{"formula": "quartz (silica)", "sg": "No. 154", "case": "uniaxial strain ε = -3.6% along [0001]", "observed": "unstrained SiO2 (P3221): volume 12.55 Å³/atom (diffraction)", "xc": "non-SCC DFTB (tight binding)", "volume [Å³ per atom]": 12}